{"compound": "Si3CGe2(100) surface", "space_group": "No. 119", "system": "7.2 Å slab", "method": "LDA", "density of electronic states g(E) within roughly 0.2 eV on either side of the Fermi level [states/eV per atom]": 0.229}
{"compound": "BiBr3", "space_group": "No. 12", "system": "2D slab, 2-layer slab", "method": "r²SCAN+D3(BJ)", "remark": "doubtful", "mh* (harmonic average over directions) [mₑ]": 4.177}
{"compound": "2H-Si0.5Ge0.5", "method": "r²SCAN", "a-axis lattice constant [Å]": 3.904, "cell length c [Å]": 6.453, "ρ_calc [g/cc]": 3.928, "mean distance to the closest neighbouring atom [Å]": 2.396, "smallest separation between two non-hydrogen atoms [Å]": 2.396}
{"compound": "Sb2SeS2", "system": "2D slab", "method": "PBE0@PBE", "theoretical VBM–CBM gap [eV]": 1.81}
{"compound": "ordered AlP0.5Sb0.5(11-20) surface", "space_group": "No. 160", "system": "12.4 Å slab", "method": "LAK", "remark": "doubtful: it includes the strain energy of another functional's geometry", "specific surface energy [J/m2]": 0.63}
{"compound": "SrMg2N2(11-20) surface", "space_group": "No. 164", "system": "5.5 Å slab", "method": "PBE+D3(BJ)", "ionisation energy [eV]": 2.65}
{"compound": "TaNbCN", "space_group": "No. 156", "system": "neutral v_Nb center, 36-atom simulation cell, with respect to the elemental phases", "method": "PET-OMAD-S (machine-learned potential)", "defect formation enthalpy ΔHf [eV]": 4.76}
{"compound": "β-InSe", "system": "2D slab, 1-layer slab", "method": "WC", "theoretical VBM–CBM gap [eV]": 1.64, "measured": "InSe (P63/mmc): band gap 1.34 eV (as the energy of the lowest free exciton, at 17 K, by optical absorption, on a single crystal)"}